Formula & Symmetry & System & Functional & Remark & Result & observed \\
\hline
Ga$_4$SeTe$_3$ & No. 6 & - & PET-OMAD-S+D3(BJ) (machine-learned potential) & - & volume 26.7 Å3/atom & - \\
CoPtAl2 & P21 & - & r2SCAN meta-GGA & - & formation energy -0.75 eV atom⁻¹ & - \\
Al$_4$GaInP$_6$ & No. 156 & -1% (0001) biaxial strain & GGA-PBEsol & - & ε(0) 11.3 & - \\
RhPt & P4/nmm & - & SOGGA & - & volume 14.1 Å3/atom & - \\
AgCuSe$_4$SiZn & No. 82 & +1% (100) biaxial strain & r2SCAN meta-GGA & - & lowest optical phonon frequency at Γ (imaginary shown as negative) 47.91 cm⁻¹ & - \\
CuMgPbPt & No. 216 & - & HSE06 hybrid DFT & - & calculated band gap E$_g$ 0.00 eV & - \\
Co$_2$Ge$_3$Ni & No. 12 & - & r2SCAN meta-GGA & doubtful: it relaxed to a cell whose proportions differ from the given one's by over 8% & B$_0$ 111 GPa & - \\
Al$_5$Zn & No. 187 & - & GGA-PBEsol & - & DOS near E$_F$ (about ±0.2 eV) 0.366 states/eV per atom; direction-averaged Drude plasma frequency 10.37 eV; basal-plane Drude plasma energy ħω_p 10.18 eV; intraband plasma energy for polarisation parallel to the c axis 10.72 eV; direction-averaged ρλ 6.152 10⁻¹⁶ Ω m²; in-plane ρλ product 6.243 10⁻¹⁶ Ω m² & - \\
trigonal BaSi$_2$ & No. 164 & - & r²SCAN+rVV10+SOC & - & DOS near E$_F$ (about ±0.2 eV) 0.299 states/eV per atom; mean carrier speed at the Fermi energy 5.724 10⁵ m/s & - \\
SrCa3Ge4 & Cm & - & GGA-PBEsol & - & polycrystalline longitudinal sound velocity 4.747 km s⁻¹; aggregate shear-wave velocity V$_S$ 2.862 km s⁻¹; θ$_D$ from elastic constants 322.1 K & - \\
HfCl4 & I-42m & on the lattice of TiCl4 & rVV10 & - & lowest optical phonon frequency at Γ (imaginary shown as negative) 81.94 cm⁻¹ & - \\
P$_2$ScZr & No. 123 & - & SevenNet-0 (machine-learned potential) & - & volume 18.6 Å3/atom & - \\
AsIn & No. 87 & - & GGA-PBEsol & - & volume 22.9 Å3/atom & AsIn (F-43m): volume = 27.79 Å³/atom (diffraction) \\
tetradymite-type Bi$_2$SeTe$_2$ & - & -1.5% strain applied along the [1$\bar{1}$00] axis & EV93 & - & calculated band gap E$_g$ 0.65 eV & unstrained Bi2SeTe2 (kawazulite, rhombohedral tetradymite-type, R-3m): band gap = 0.3 eV (single crystal, 295 K, infrared reflectance with Kramers-Kronig analysis) \\
O$_4$Rb$_3$Re & No. 121 & with the lattice vectors of Cs$_3$ReO$_4$ & GGA-PBEsol & without LO-TO splitting & highest phonon wavenumber at q = 0 (without LO–TO splitting) 820 cm⁻¹ & - \\
Ba2SrCaSb2 & P-4m2 & - & HISS & - & volume 39.2 Å3/atom & - \\
As$_2$In$_5$P$_3$ & No. 119 & - & r2SCAN meta-GGA & - & volume 26.8 Å3/atom & - \\
Au$_3$O$_6$ScY$_2$ & No. 12 & - & r2SCAN meta-GGA & - & mass density 8.096 g/cm3; average nearest-neighbor distance 2.076 Å; unit-cell parameter a 5.970 Å; lattice parameter b 10.34 Å; unit cell dimension c 6.364 Å; lattice parameter β (conventional cell) 108.3 ° & - \\
CuO$_2$Tl & No. 166 & - & TASK & - & DOS near E$_F$ (about ±0.2 eV) 0.617 states/eV per atom; mean carrier speed at the Fermi energy 1.358 10⁵ m/s & - \\
CoGa$_2$Nb & No. 123 & -3% strain applied along the [100] axis & r2SCAN meta-GGA & - & unit cell dimension c 6.765 Å; mass density 8.757 g/cm3; average nearest-neighbor distance 2.546 Å; shortest Nb–neighbor distance in the first coordination shell 2.807 Å; maximum distance from Nb to its first-shell neighbors 2.909 Å; mean ε$_{trans}$ 0.984 % & - \\
TaVN2 & P-6 & - & r²SCAN+SOC & - & DOS near E$_F$ (about ±0.4 eV) 0.258 states/eV per atom & - \\
BiF$_6$K$_2$Li & No. 148 & - & HISS & - & volume 15.7 Å3/atom & - \\
BaCa$_2$S$_3$ & No. 164 & - & PBE0 & - & calculated smallest valence-to-conduction band gap at the same k-point 4.339 eV & - \\
Sr2Ni3AuZn4 & Amm2 & - & r2SCAN meta-GGA & - & average bond length from Ni to its 5 closest atoms 2.449 Å & - \\